Calculated properties

Crystal	Symmetry	System	Theory	Remark	Computed band gap [eV]	observed
beta-TaNO	-	-	HSE06	-	3.1	band gap = 2.5 eV
spinel MgV2O4	Fd-3m	-	LDA	not the ground state	0.0	-
HfSiSe	P4/nmm	on the lattice of HfGeSe	HSE06	-	0.0	-
Hf5TiSn2	I4/mmm	-	r2SCAN	-	0.0	-
Ga2Al5P7	R3m	-	HSE06	-	2.1	-
ordered CdS0.25Se0.75	No. 156	-	HSE06	-	1.6	-
scheelite-type CaMoO4	I41/a	-	BLYP	-	3.3	band gap = 3.79 eV (tetragonal scheelite, powder, UV-vis diffuse reflectance)
Al2CS	No. 115	-	PBE0	-	1.8	-
Cd2OTe	No. 122	+1.5% biaxial strain in the (001) plane	PBEsol	-	0.0	-
AlVTi2N2	No. 44	-	PBEsol+DMFT	-	0.0	-
AlTeAt	No. 2	-	HISS	-	2.2	-
Cd2MgTe3	No. 164	-	r2SCAN+D3(BJ)	-	0.0	-
AlGaInAs3	No. 8	-	HSE06	-	1.4	-
TaRhBa2O6	No. 225	-	PBEsol+DMFT	-	2.3	-
NbTa3N4O4	No. 1	-	HSE06	-	3.0	-
In4TlCl2Br3	No. 12	-	HSE06	-	2.0	-
gamma′-tetranickel nitride	-	-2.4% biaxial strain in the (001) plane, other dimensions held	optB86b-vdW+SOC	-	0.0	-
KScTe2	No. 113	-	evGW@r2SCAN	-	2.5	-
PdTiBa2O6	No. 225	on the lattice of Ba2ZrPdO6	TPSSh	-	1.3	-
RbK4CuO2S	P4/mmm	-	GW (G₀W₀@PBEsol)	-	2.6	-
Si7C	I-42m	at 10 GPa	HSE06	-	0.9	-
Al3Sc3PNO6	No. 8	-	evGW0@r2SCAN	-	3.7	-
Nb2WAl3	R-3m	-	r2SCAN+SOC	-	0.0	-
Au2SiSb	No. 166	-	r2SCAN+SOC	-	0.0	-